Calculated properties

TaW (space group Cmmm, no. 65) | r2SCAN | density 18.05 g/cm^3 | formation energy ΔEcp relative to the most competing phases 46 meV atom⁻¹ | cohesive energy of the solid 8.02 eV atom⁻¹ | total density of states (TDOS) at EF 0.76 per eV per atom
TiNbSbO6 (space group P1, no. 1) | HSE06 | calculated direct band gap 3.56 eV | calculated band gap including spin-orbit coupling 3.31 eV
Ce3GeO8 (space group I-42m, no. 121), (102) slab | r2SCAN | E_vac − E_VBM 6.30 eV
brookite (titanium dioxide), substitutional gallium on the titanium site (Ga_Ti) | r2SCAN, against HSE06's band edges | donor energy level below the bottom of the conduction band 3.30 eV | acceptor ionisation energy (EA − EV) 0.57 eV | depth of the defect's deepest level from the nearer band edge 0.57 eV
Rb3Mg2Cl7 (space group I4/mmm) | r2SCAN+rVV10 | bulk elastic modulus 30 GPa
ZrCuSiAs (space group P4/nmm, no. 129), (112) slab | r2SCAN+rVV10 | surface energy γ 1.64 J m-2
InGaN2 (space group I-42d, no. 122) | r2SCAN+rVV10 | magnetic moment per atom 0.00 μB/atom
NpNbO4 (space group C2/c, no. 15) | r2SCAN | density 8.19 g/cm^3 | formation energy ΔEcp relative to the most competing phases -34 meV atom⁻¹ | cohesive energy of the solid 6.97 eV atom⁻¹
beta-InGaO3 | HSE06 | calculated direct band gap 3.57 eV | calculated band gap including spin-orbit coupling 3.51 eV [measured: band gap 3.3 eV (β-Ga2O3 type, approximate)]
Bi3TaO7 (space group C2221, no. 20) | r2SCAN+rVV10 | magnetic moment per atom 0.00 μB/atom
MgTa2O6 (space group P321), (10-10) surface | r2SCAN | E_vac − E_VBM 7.91 eV
monoclinic indium tantalate | r2SCAN (remark: without LO-TO splitting) | maximum zone-center phonon frequency (no LO-TO splitting) 820 1/cm [measured: highest zone-centre phonon 829 cm⁻¹ (powder, Raman scattering)]